DFT results

At the DFT-PBE level, a CaMg(11$\bar{2}$0) slab (space group R$\bar{3}$m) (14.8 Å thick film) shows a calculated band gap of 0.00 eV. At the DFT-PBEsol level, Se substituting for N (site 8 of 8) in GeSi5N8 (space group Pm) (1 in 16) (remark: doubtful: it includes the strain energy of another functional's geometry) shows a substitution energy of 6.32 eV. At the DFT-r2SCAN level, TaNb (space group Cmmm) shows a formation energy of 0.00 eV per atom. At the DFT-PBEsol level, a neutral O vacancy (next to 2 Zr) in Pb2ZrTiO6 (space group Pm) (30-atom cell, from the pure elements) shows a formation energy of 5.19 eV. According to DFT-r2SCAN, a ZrWC$_{2}$(11$\bar{2}$0) slab (space group P$\bar{6}$m2) (9.1 Å thick film) (remark: doubtful: it includes the strain energy of another functional's geometry) has a surface energy of 2.56 J/m². According to RPBE, a neutral Ge-on-Si antisite defect (GeSi) (site 1 of 2) in CaMgGe$_{2}$Si$_{2}$ (space group R3m) (24-atom supercell, elemental reference states) (remark: doubtful: it includes the strain energy of another functional's geometry) has a formation energy of -0.02 eV. According to DFT-r2SCAN, Sc$_{3}$BSn (space group R$\bar{3}$m) has a volume of 20.2 Å³ per atom. In experiments on Sc3BSn (Pm-3m), the volume is 19.10 Å³/atom (diffraction). According to DFT-PBEsol, a thin (11$\bar{2}$0)-oriented layer of MoB$_{2}$ (around 11 angstroms thick, outermost molybdenum swapped out for chromium) has a mean distance to the nearest neighbour of 1.921 Å, a height between the outermost atoms of 9.092 Å and a distance from a replaced site to the nearest atom of the rest of the film of 2.205 Å. At the DFT-PBE level, a CoAgCu$_{3}$(010) slab (space group Imm2) (3.7 Å thick film) shows a mean distance to the nearest neighbour of 2.523 Å, a distance between the film's outermost nuclei of 2.780 Å and a shortest distance between two atoms of 2.483 Å. At the DFT-r2SCAN level, a zinc-blende HgSe(110) slab (4.3 Å thick film) shows an ionization potential of 5.55 eV. Experimentally, HgSe (F-43m) has an ionisation energy of 5.8 eV (photoelectric threshold). At the DFT-PBE level, Ni incorporated on the Co sublattice (NiCo) (8-fold site) in CoFe (space group C2/m) (dopant: Ni, 12.5%) shows a lattice constant a of 9.029 Å, a lattice constant b of 2.837 Å, a lattice constant c of 8.063 Å, a mean distance from the doped site to its 8 nearest neighbours of 2.478 Å and a change in volume per atom of 0.200 %. At the DFT (LDA) level, a triclinic RuP$_{4}$(001) slab (11.6 Å thick film) shows an ionization potential of 5.19 eV. According to PBEsol+D3, a freestanding sheet of In$_{3}$AlGa$_{2}$S$_{3}$Se$_{3}$ (space group Cm) (2L) (remark: doubtful) has an electron affinity of 3.82 eV. At the SevenNet-0+D3(BJ) (machine-learned potential) level, a sheet of monoclinic InSe (space group C2/m) (1 layer) shows a cleavage energy of 0.39 J/m². At the DFT-PBEsol level, a CdZnO$_{2}$(11$\bar{2}$0) slab (space group R3m) (8.3 Å thick film) shows a calculated smallest direct gap of 0.776 eV. At the DFT-PBEsol level, W2MoN3 (space group P-6m2) shows a lattice constant a of 2.848 Å, a lattice constant c of 8.596 Å, a density of 13.91 g/cm³, a mean distance to the nearest neighbour of 2.161 Å and a shortest distance between two atoms of 2.141 Å. At the DFT-PBE level, a PbSiGe$_{2}$(11$\bar{2}$0) slab (space group R3m) (8.3 Å thick film) (remark: doubtful) shows a density of states within about 0.2 eV of the Fermi level of 0.223 states/eV per atom. According to DFT-HSE06, a sheet of BiSbSe2Te (space group R3m) (3 layers) has a calculated band gap of 0.83 eV. Measurements on bulk BiSbSe2Te (alloy, R-3m) find a band gap of 0.16 eV (300 K, onset of infrared transmittance). According to DFT-PBE, a m-HfO$_{2}$(010) slab (5.2 Å thick film) has a calculated smallest direct gap of 1.841 eV. Experiment gives bulk HfO2 (monoclinic, P21/c) a smallest direct gap of 5.61 eV (powder, 300 K, diffuse reflectance). According to PET-OMat-S (machine-learned potential), the (11-20) surface of MgSiO3 (space group R3c) (4.9 Å film) has a surface energy of 0.99 J/m². At the DFT-PBE level, a neutral vacancy on the Ga sublattice (VGa) in AgGa$_{2}$ (space group P4/mmm) (in the gallium-rich limit, using a cell of 24 atoms) shows a formation energy of 0.60 eV. At the SevenNet-0 (machine-learned potential) level, a neutral Ga self-interstitial (Ga$_\text{i}$) in CuPt-ordered Ga$_{2}$AsSb (space group R3m) (28-atom supercell, elemental reference states) shows a formation energy of 1.39 eV. According to DFT-PBEsol, a neutral P-on-Ga antisite defect (PGa) (next to 2 As and 2 P) in Ga$_{2}$PAs (space group F$\bar{4}$3m) (periodic cell with 32 atoms) has a calculated gap between filled and empty levels of 0.000 eV. At the SevenNet-0 (machine-learned potential) level, SrPbTi$_{2}$O$_{6}$ (space group Fm$\bar{3}$m) shows an elastic Debye temperature of 536.4 K. At the rigid-ion Morse (force field) level, a Sc$_{2}$TiSiO$_{7}$(010) slab (space group Cm) (8.8 Å thick film) shows a surface energy of 1.52 J/m². At the HSE06@PBE level, a monoclinic Ag$_{2}$CO$_{3}$(001) slab (14.8 Å thick film) shows an electron affinity of 5.27 eV. According to DFT-r2SCAN, Cs$_{3}$KTl$_{4}$O$_{4}$ (space group P1) (remark: doubtful) has a hole mass (harmonic mean over directions) of 1.512 m_e. According to r²SCAN+D3(BJ), a freestanding sheet of beta-PbO (space group Pbcm) (number of layers: 1) has an electron affinity of 1.85 eV. According to DFT-PBE, IrCuAl$_{4}$ (space group I422) has a density of states within about 0.4 eV of the Fermi level of 0.413 states/eV per atom. According to DFT (LDA), Al5GaNP2As3 (space group Cm) (remark: doubtful: the gap is so narrow that the bands may be crossed or inverted) has a calculated band gap of 0.05 eV. At the PBE+D3(BJ) level, Sb substituting for Se (site 3 of 5) in W4Se5Te3 (space group P3m1) (1 in 15) shows a lattice constant a of 3.366 Å, a lattice constant c of 26.21 Å, a mean distance from the doped site to its 3 nearest neighbours of 2.738 Å and a change in volume per atom of 0.417 %. According to PET-OMat-S (machine-learned potential), Cr$_{12}$CdHgGe$_{2}$ (space group Fm$\bar{3}$) has a formation energy of 0.26 eV per atom.